First-principles data

Crystal & Symmetry & System & expt. & Theory & Remark & Result \\
\hline
NiIn2 & I4/mcm & - & - & PBE & - & density of states within about 0.4 eV of the Fermi energy 0.516 states/eV per atom \\
rhombohedral Zr$_{2}$CN & R$\bar{3}$m, No. 166 & Nb substitutional on Zr, site fraction 1/14 & - & PBEsol & - & density of states within about 0.4 eV of the Fermi energy 0.268 states/eV per atom \\
trigonal PtSSe & P3m1, No. 156 & neutral missing Pt atom (site 3 of 4), supercell size: 36 atoms & - & PBE+D3(BJ) & - & density of states within about 0.4 eV of the Fermi energy 0.302 states/eV per atom \\
SnGe & P63mc & - & - & PBE & - & density of states within about 0.4 eV of the Fermi energy 0.088 states/eV per atom \\
trigonal TaMoSSe$_{3}$ & P3m1, No. 156 & As substitutional on Se (site 2 of 3), +1% equibiaxial strain parallel to (0001), As doping level 16.7% & - & LDA & - & density of states within about 0.4 eV of the Fermi energy 0.484 states/eV per atom \\
monoclinic PdNi$_{7}$Ge$_{4}$Si$_{4}$ & Pm, No. 6 & Pb substitutional on Ge (next to 6 Ni and 2 Si), 12.5% Pb substitution & - & r²SCAN & - & density of states within about 0.4 eV of the Fermi energy 0.305 states/eV per atom \\
hexagonal SiPb & P6$_{3}$mc, No. 186 & Sb substitutional on Pb, site fraction 1/18 & - & LDA & - & density of states within about 0.4 eV of the Fermi energy 0.146 states/eV per atom \\
W7Mo & P-4m2 & neutral W-on-Mo antisite, 32-atom cell & - & rSCAN & - & density of states within about 0.4 eV of the Fermi energy 0.399 states/eV per atom \\
tetragonal intermetallic CuPt & P4/mmm, No. 123 & neutral missing Cu atom (next to 12 Cu), supercell size: 24 atoms & - & PBE & - & density of states within about 0.4 eV of the Fermi energy 0.804 states/eV per atom \\
cubic intermetallic Li$_{3}$Pb & Fm$\bar{3}$m, No. 225 & - & - & PBE & - & density of states within about 0.4 eV of the Fermi energy 0.330 states/eV per atom \\
orthorhombic TiGeSi & Fdd2, No. 43 & neutral missing Ge atom, supercell size: 36 atoms & - & vdW-DF-C09 & - & density of states within about 0.4 eV of the Fermi energy 0.456 states/eV per atom \\
C14 Laves phase TiFe$_{2}$ & - & - & ordered moment = 1.4 μB (for Fe, the largest, on the 6h site, at 4 K) & r²SCAN & doubtful & density of states within about 0.4 eV of the Fermi energy 0.717 states/eV per atom; spin polarization near E$_{F}$ -11.12 %; largest on-site spin moment 2.068 μ_B \\
trigonal Hf$_{5}$NbC$_{2}$N$_{4}$ & P$\bar{3}$m1, No. 164 & Zr substitutional on Hf (site 1 of 3), 20% Zr substitution & - & r²SCAN & - & density of states within about 0.4 eV of the Fermi energy 0.284 states/eV per atom \\
monoclinic BiSbTe$_{3}$ & Cm, No. 8 & - & - & PBEsol & - & density of states within about 0.4 eV of the Fermi energy 0.171 states/eV per atom \\
NbWS2Se2 & P-6m2 & neutral O interstitial, 24-atom cell & - & PBE & doubtful & density of states within about 0.4 eV of the Fermi energy 0.467 states/eV per atom \\
monoclinic intermetallic Pt$_{3}$Ag$_{2}$ & C2/m, No. 12 & Cd substitutional on Ag, 25% Cd substitution & - & TPSS & - & density of states within about 0.4 eV of the Fermi energy 0.738 states/eV per atom \\